[rev-vdW-DF2] Al3InN2As2 (space group P3m1): calculated VBM–CBM gap = 0.0 eV
[DFT (PBEsol)] A15 triniobium tin, under uniaxial strain of -1% in the [111] direction: calculated VBM–CBM gap = 0.0 eV [experiment: unstrained Nb3Sn (A15, Pm-3n): band gap = 0 eV (a metal, no gap)]
[r2SCAN0] HfSiO4 (space group I41/amd): calculated VBM–CBM gap = 8.5 eV [experiment: HfSiO4 (amorphous): band gap = 6.0 eV]
[DFT (LDA)] PdBaSi2 (space group R-3m): calculated VBM–CBM gap = 0.0 eV
[M06] MgSr5S6 (space group C2/m), constrained to the Ca5MgS6 lattice: calculated VBM–CBM gap = 4.0 eV
[DSH] MgCaS2 (space group P4/mmm): calculated VBM–CBM gap = 3.7 eV
[HSE12s] AlB3P3As (space group Pm): calculated VBM–CBM gap = 0.9 eV
[r2SCAN+D4] Ga3AlMg2O8 (space group R-3m): calculated VBM–CBM gap = 4.3 eV
[HSE12] Sn4Ni2Pd (space group R-3m), at 4 GPa: calculated VBM–CBM gap = 0.0 eV
[hybrid DFT (HSE06)] In4ZnCdO8 (space group R3m): calculated VBM–CBM gap = 2.1 eV
[hybrid DFT (HSE06)] GaYO2S (space group P4mm): calculated VBM–CBM gap = 3.3 eV
[r2SCAN+D3(BJ)] MoP2 (molybdenum diphosphide) (space group C2/m), (001) plane strained biaxially by +3%, remaining dimensions unchanged: calculated VBM–CBM gap = 0.0 eV [experiment: unstrained MoP2 (orthorhombic Cmc21): band gap = 0 eV (metallic, no gap)]
[r2SCAN+rVV10] Al2In2PSb3 (space group R3m) (remark: doubtful: the gap is so narrow that the bands may be crossed or inverted): calculated VBM–CBM gap = 0.0 eV
[hybrid DFT (HSE06)] Al6P5As (space group P3m1), at 1 GPa: calculated VBM–CBM gap = 2.0 eV
[EV93] Zr5TiO3 (space group P31m): calculated VBM–CBM gap = 0.0 eV
[DFT (PBEsol)] Al3BN4 (space group P-43m), under biaxial strain of +0.5% in the (110) plane: calculated VBM–CBM gap = 3.2 eV
[HSEsol] AuSrSi (space group P-6m2): calculated VBM–CBM gap = 0.0 eV
[hybrid DFT (HSE06)] Ga2InAu (space group P4/mmm), constrained to the AuInSn2 lattice: calculated VBM–CBM gap = 0.0 eV
[HISS] AgCu5 (space group Cmmm): calculated VBM–CBM gap = 0.0 eV
[HISS] NiTiGe (space group Pnma), under biaxial strain of -0.75% in the (001) plane: calculated VBM–CBM gap = 0.0 eV
[PBEsol+D3] SnSr2O3Se (space group Ama2): calculated VBM–CBM gap = 2.0 eV
[PBEsol0] Ba2STe (space group R-3m): calculated VBM–CBM gap = 3.0 eV
[r2SCAN+D3(BJ)] Bi2Sr3Se4Te2 (space group R-3m): calculated VBM–CBM gap = 1.1 eV
[AM05] YSc2GaO (space group P4/mmm): calculated VBM–CBM gap = 0.0 eV